First-principles data

With PBEsol, we obtain for Fe4Co3Ni (P4/mmm) (+2.25% shear strain between [100] and [001]) an average nearest-neighbor distance of 2.404 angstrom, a minimum first-shell distance around Co of 2.396 angstrom and a longest Co–neighbour distance in the first coordination sphere of 2.449 angstrom.
Calculations on α-cristobalite SiO$_2$ (-1.5% uniaxial strain parallel to [001]) with optB88-vdW yield an atomic volume of 12.4 Å^3/atom. In the lab, unstrained SiO2 (P41212) shows a volume of 14.27 Å³/atom (diffraction).
With PET-MAD-S 1.6 (machine-learned potential), we obtain for Ga$_2$AlPSb$_2$ (P3m1, trigonal) ((0001) plane strained biaxially by +1.5%) a strain energy of 4.333 meV per atom and a mean in-plane stress σ$_∥$ (positive = tensile) of 1.713 GPa.
With r2SCAN, we obtain for Li$_2$BaTa$_2$O$_7$ (I4/mmm, tetragonal) (uniaxial [110] strain of +1.5%, laterally clamped) a strain energy of 2.507 meV per atom and a σ (uniaxial, tension positive) of 4.875 GPa.
Calculations on B1 HfC with AM05 yield an E$_f$ of -1.00 eV per atom. Measurements on it find a formation enthalpy of -52.3 kcal/mol (298 K).
With PET-OMat-S (machine-learned potential), we obtain for Ta$_2$WRu (P4/mmm, tetragonal) (+1.5% uniaxial strain parallel to [110]) a softest optical mode frequency at q = 0 (negative if unstable) of 98.41 cm-1.
With PBE, we obtain for YNbO$_4$ (P-4m2, tetragonal) a directional harmonic mean hole mass ⟨1/m$_h$*⟩⁻¹ of 1.462 mₑ.
Calculations on SnO$_2$ (P6$_2$22, hexagonal) with PBEsol yield an atomic volume of 23.2 Å^3/atom. When SnO2 (P42/mnm) is measured, the volume is 11.97 Å³/atom (diffraction).
Calculations on YAsGa4Al2N8 (I-4m2) (on the lattice of YScGa4Al2N8) with revPBE (remark: doubtful: the gap is so narrow that the bands may be crossed or inverted) yield a calculated minimum direct energy gap of 0.920 eV.
Calculations on TiPS$_3$ (R-3, rhombohedral) ((0001) plane strained biaxially by -2%) with PBE+D3(BJ) yield an electronic density of states near the Fermi level (within about 0.2 eV) of 0.471 states/eV per atom, a spin polarization P close to the Fermi level of 6.89 %, a largest atomic spin magnetic moment of 0.489 μB, a strain energy of 7.255 meV per atom and a mean in-plane stress σ$_∥$ (positive = tensile) of -3.128 GPa.
With PBE, we obtain for NiAl$_2$ (P-3m1, trigonal) a calculated band gap of 0.00 eV.
Calculations on orthorhombic BaCl2 (Pnma) (+1.5% biaxial strain in the (100) plane) with PBEsol yield an atomic volume of 28.9 Å^3/atom. As measured, unstrained BaCl2 (Pnma) has a volume of 29.24 Å³/atom (diffraction).
Calculations on ordered TiTa$_{0.5}$Nb$_{0.5}$Al$_6$ (Pmmm, orthorhombic) (-1% uniaxial strain parallel to [100]) with SevenNet-l3i5 (machine-learned potential) yield a strain energy of 0.210 meV per atom and a σ (uniaxial, tension positive) of -0.417 GPa.
With PET-MAD-S 1.6 (machine-learned potential), we obtain for WC-type NbN ((0001) plane strained biaxially by -1%) a softest optical mode frequency at q = 0 (negative if unstable) of 507.6 cm-1.
Calculations on ordered Sr$_{0.75}$Ca$_{0.25}$Se (Cmmm, orthorhombic) with r2SCAN (remark: doubtful) yield a conduction-band effective mass of 0.40 mₑ.
With HSE06@PBE, we obtain for 2H-MoTe$_2$ ((0001) plane strained biaxially by +4.5%) a calculated band gap of 0.71 eV. Experimentally, MoTe2 (P63/mmc) has a band gap of 0.85 eV (ionic gate spectroscopy).
With PET-OMAD-S (machine-learned potential), we obtain for TiTaMo4 (P2/m) (+1.5% biaxial strain in the (001) plane, other dimensions held) a strain energy of 10.09 meV per atom and a mean in-plane stress σ$_∥$ (positive = tensile) of 6.706 GPa.
With PET-OMAD-S+D3(BJ) (machine-learned potential), we obtain for Hf2ZrTiO8 (Pm) an atomic volume of 10.8 Å^3/atom.
With MEAM (force field), we obtain for Pt (Fm-3m) (-1.5% biaxial strain in the (001) plane) an atomic volume of 14.9 Å^3/atom. As measured, unstrained Pt (Fm-3m) has a volume of 15.08 Å³/atom (diffraction).
With LDA, we obtain for ordered Mg$_{0.5}$Zn$_{0.5}$Cl$_2$ (P-4m2, tetragonal) (-2% uniaxial strain parallel to [110]) (remark: doubtful) a directional harmonic mean hole mass ⟨1/m$_h$*⟩⁻¹ of 1.685 mₑ.
Calculations on LiCd5O3F5 (R3m) with PBE+D3(BJ) (remark: doubtful) yield a directional harmonic mean hole mass ⟨1/m$_h$*⟩⁻¹ of 1.784 mₑ.
With revPBE, we obtain for La3LiAu2O6 (C2/m) an atomic volume of 19.9 Å^3/atom.
Calculations on ScInO$_3$ (R3c, rhombohedral) with PBE (remark: without LO-TO splitting) yield a highest-frequency Γ mode without LO–TO splitting of 609 cm-1.
Calculations on GeO$_2$ (Fddd, orthorhombic) with HSE06@PBE yield a calculated band gap of 5.21 eV. Experiment gives GeO2 (rutile, P42/mnm) a band gap of 4.68 eV (10 K, optical absorption).
With HSE06@PBE, we obtain for BaAl$_2$ZrO$_6$ (R32, rhombohedral) a calculated minimum direct energy gap of 5.053 eV.
With MACE-MPA-0 (machine-learned potential), we obtain for ordered Ba$_{0.5}$Sr$_{0.5}$NbO$_3$ (P4/mmm, tetragonal) an E$_f$ of -2.91 eV per atom.
With PET-OMAD-S (machine-learned potential), we obtain for Mg2GeSiN4 (P21) (+1% biaxial strain in the (010) plane, other dimensions held) a strain energy of 2.881 meV per atom and a mean in-plane stress σ$_∥$ (positive = tensile) of 3.964 GPa.
Calculations on TaSiC$_2$ (P6$_3$mc, hexagonal) with PBEsol yield an a of 3.187 angstrom, a c of 11.07 angstrom, a ρ of 7.948 g/cm³ and an average nearest-neighbor distance of 1.956 angstrom.
With r2SCAN, we obtain for Ca$_4$SnPbO$_8$ (P2/m, monoclinic) ((100) plane strained biaxially by -2%) an atomic volume of 13.1 Å^3/atom.
Calculations on Ta2Nb3C2N3 (Amm2) (+2.4% biaxial strain in the (001) plane) with MACE-MPA-0 (machine-learned potential) yield a strain energy of 24.85 meV per atom and a mean in-plane stress σ$_∥$ (positive = tensile) of 14.22 GPa.
With HSE06, we obtain for WNb2CrN4 (P-3m1) (remark: not the ground state) a net magnetization of 0.14 μB per atom.
With MACE-MPA-0 (machine-learned potential), we obtain for CuSbSe$_2$ (P3m1, trigonal) an atomic volume of 26.8 Å^3/atom.